r2SCAN+U run on lithium cobalt oxide (Li5Co4O9) (P-3m1, trigonal) finished: largest local moment = 0.81 μ_B, absolute spin polarisation at the Fermi level = 76 %
r2SCAN+rVV10 run on tin ruthenium sulfide (SnRuS) (P21/c, monoclinic) finished: magnetic moment = 0.00 μB per atom
r2SCAN run on copper manganese selenide (CuMn3Se4) (R3m, rhombohedral) finished: formation energy = -0.73 eV/atom
r2SCAN run on sodium magnesium niobium oxide (Na3MgNbO5) (C2, monoclinic) finished: formation energy = -2.52 eV/atom
r2SCAN+rVV10, Reuss's bound at 300 K run on Ba(OH)2·H2O (Pm, monoclinic) finished: r2SCAN-calculated K_Reuss at 300 K = 37 GPa
r2SCAN+rVV10 run on Pt4Se3Cl2 (I-4m2, tetragonal) finished: theoretical density = 9.21 g/cm³, formation energy with respect to competing phases = 33 meV per atom, cohesive energy E_c = 4.34 eV/atom
HSE06 run on titanium tungsten oxide (TiW3O8) (P1, triclinic) finished: theoretical E_g = 0.00 eV
r2SCAN+rVV10 run on Pb2CsIBr4 (I4/mcm, tetragonal) finished: magnetic moment = 0.00 μB per atom
r2SCAN+U run on AgCrF4 (Fdd2) finished: formation energy = -2.35 eV/atom
r2SCAN run on LaPtIn4 (P4/mmm) finished: theoretical density = 9.15 g/cm³, formation energy with respect to competing phases = 129 meV per atom, cohesive energy E_c = 3.77 eV/atom, density of states at the Fermi energy = 0.40 per eV per atom
r2SCAN run on RbReN2 (Cmce) finished: bulk modulus K = 45 GPa
r2SCAN+rVV10 run on AuCN (P6mm) finished: theoretical E_g = 1.00 eV
r2SCAN run on iron beryllium silicide (FeBeSi) (I4mm, tetragonal) finished: shear modulus = 190 GPa, Young's modulus of elasticity = 440 GPa
r2SCAN run on Cs2KAs (F-43m) finished: cell volume per atom = 39.7 A^3/atom
r2SCAN+rVV10 run on VPO4 (Pmn21, orthorhombic) finished: largest local moment = 1.56 μ_B, magnetic polarization J = 0.38 T, energy of the lowest non-ferromagnetic order relative to the ferromagnetic state = 2 meV per magnetic atom [observed: VPO4 (Cmcm): ordered moment 0.8 μB (for V, 2 K, neutron powder diffraction)]
HSE06+D3 run on WIBr2 (Amm2) finished: theoretical minimum vertical gap between the valence and conduction bands = 1.94 eV, theoretical density = 6.63 g/cm³
r2SCAN+rVV10 run on calcium chromium oxide (CaCr2O4) (Pmmn, orthorhombic) finished: cell volume per atom = 11.5 A^3/atom [observed: volume 11.79 Å³/atom (diffraction)]
r2SCAN+rVV10 run on PuOF2 (Cmc21, orthorhombic) finished: theoretical density = 10.51 g/cm³, cohesive energy E_c = 5.85 eV/atom
r2SCAN run on CsAuF4 (Immm) finished: theoretical density = 5.94 g/cm³, formation energy with respect to competing phases = -101 meV per atom, cohesive energy E_c = 3.24 eV/atom
r2SCAN0 run on CsClO3 (R3m, rhombohedral) finished: theoretical E_g = 8.23 eV
r2SCAN run on Cs2CuFeCl6 (Imm2) finished: magnetic moment = 0.00 μB per atom
r2SCAN run on rubidium iron chromium selenide (RbFeCrSe2) (I-4m2, tetragonal) finished: theoretical density = 4.86 g/cm³, formation energy with respect to competing phases = 96 meV per atom, cohesive energy E_c = 3.57 eV/atom
vdW-DF-cx run on magnesium aluminum hydride (MgAl2H8) (P1, triclinic), treated as non-magnetic finished: theoretical density = 1.29 g/cm³ [observed: MgAl2H8 (P-3m1): density 1.1 g/cm³]
HSE06 run on rutile GeO2 (P42/mnm, tetragonal) finished: theoretical minimum vertical gap between the valence and conduction bands = 3.74 eV [observed: band gap 4.68 eV (rutile)]
r2SCAN run on Rh-Ga-Al compound RhGaAl (C2221, orthorhombic) finished: formation energy = -0.65 eV/atom
r2SCAN+rVV10 run on bismuth manganese oxide (Bi2MnO6) (P-31m, trigonal) finished: formation energy = -1.18 eV/atom
HSE06+D3 run on BeCs3HBr4 (C2/m, monoclinic) finished: formation energy = -1.52 eV/atom
PBE0 run on NaH2PO4 (Fdd2) finished: formation energy = -1.86 eV/atom [observed: NaH2PO4 (P21/c): formation enthalpy -1536.8 kJ/mol, or -1.991 eV/atom (298 K)]
r2SCAN run on nickel palladium sulfide (NiPd3S4) (P42/m, tetragonal) finished: cell volume per atom = 16.7 A^3/atom
r2SCAN+U run on BaCo2P2O8 (R-3, rhombohedral) finished: theoretical density = 4.66 g/cm³
r2SCANh run on calcium hafnium oxide (CaHf2O5) (Imm2, orthorhombic) finished: magnetic moment = 0.00 μB per atom
r2SCAN run on TaWB4 (P63mc) finished: theoretical E_g = 0.00 eV